formula	space group	case	theory	remark	result	experiment
AuAgBa2Sb2	Pc	uniaxially strained by +0.5% along [100]	HISS	-	computed smallest direct gap 0.651 eV; energy relative to the unstrained cell 0.138 meV/atom; uniaxial stress, positive in tension 0.278 GPa	-
ordered Pb2CdSe2.5Te0.5	P-3m1	-	r2SCAN+SOC	doubtful: the gap is so narrow that the bands may be inverted	mean electron effective mass 0.15 electron masses	-
SrMoO3	C2/m	-	DFT (r2SCAN)	-	volume 13 Å³ per atom	-
SnSi8C	R3m	-	DFT (r2SCAN)	-	lowest optical phonon at the zone centre (negative if imaginary) 59.20 cm⁻¹	-
IrTaGe	F-43m	-	DD-RSH-CAM	-	computed band gap 1.4 eV	band gap = 1.64 eV (cubic half-Heusler (LiAlSi-type), ceramic, 300 K, UV-vis diffuse reflectance)
SrCaO2	P4/mmm	at 6 GPa	DFT (r2SCAN)	-	volume 15 Å³ per atom	-
TiAgNaRb2S4	C222	in the Rb2NaAgTiSe4 lattice	DD-r2SCANH	-	computed band gap 4.1 eV	-
Cd3BeSe4	I-42m	-	DFT (PBEsol)	-	elastic constant C13 49.00 GPa; elastic constant C33 74.17 GPa; elastic constant C44 28.68 GPa; Poisson's ratio (Hill average) 0.337; longitudinal speed of sound in a polycrystal 3.934 km/s; transverse speed of sound in a polycrystal 1.950 km/s	-
GaAl2Sb3	Imm2	-	DFT (r2SCAN)	-	computed band gap 1.1 eV	-
InCu4La	F-43m	-	DFT (PBEsol)	-	lowest optical phonon at the zone centre (negative if imaginary) 104.2 cm⁻¹	-
tetragonal ZrO2	-	-	DFT-LDA	-	computed band gap 4.0 eV	band gap = 5.8 eV (tetragonal)
KTaF6	Fm-3m	-	PBEsol+D3(BJ)-ATM	-	bulk modulus 18 GPa	-
ScBiSe3	P21/m	-	DFT (PBEsol)	-	transverse speed of sound in a polycrystal 1.550 km/s; elastic Debye temperature 171.3 K	-
WNb2C2	R3m	-	hybrid DFT (HSE06)	-	density of states within about 0.2 eV of the Fermi level 0.427 states/eV per atom	-
MgCa3O4	Cmmm	uniaxially strained by +1.6% along [001]	DFT (r2SCAN)	-	energy relative to the unstrained cell 1.943 meV/atom; uniaxial stress, positive in tension 3.038 GPa	-
HfZrTiTe3S3	P1	-	rVV10	-	density of states within about 0.4 eV of the Fermi level 0.330 states/eV per atom; highest zone-centre vibration of the computed cell 296.4 cm⁻¹; energy of mixing from HfZrTiS6 and HfZrTiTe6 in the R3 structure 11.44 meV/atom	-
FeCuSe2	P-4m2	in the MnFeSe2 lattice	rVV10	-	mean distance to the nearest neighbour 2.429 Å; mean distance from the Cu site to its 8 nearest neighbours 2.481 Å	-
CaClBr	P21/m	-	OFR2	-	volume 27 Å³ per atom	-
In2Sc2LuN5	Imm2	-	DFT (r2SCAN)	-	formation energy -1.2 eV per atom	-
Ta2SrO6	C2/m	-	DFT (r2SCAN)	-	density 6.811 g/cm³; mean distance to the nearest neighbour 1.951 Å; lattice constant a 10.01 Å; lattice constant b 3.870 Å; lattice constant c 7.571 Å; β of the conventional cell 114.9 °	-
Sr3As2	P-3m1	-	DFT (PBEsol)	-	volume 32 Å³ per atom	-
CaNa2GeCl6	R3	-	DFT (PBEsol)	-	elastic constant C13 23.05 GPa; elastic constant C33 38.44 GPa; elastic constant C44 14.19 GPa; Poisson's ratio (Hill average) 0.334; longitudinal speed of sound in a polycrystal 4.208 km/s; transverse speed of sound in a polycrystal 2.101 km/s	-
MgGa3	P4/mmm	-	DFT (PBEsol)	-	volume 18 Å³ per atom	-
GeSbS3	R-3	-	DFT-LDA	doubtful: the reference from which the result counts may be unsound	formation energy -0.3 eV per atom	-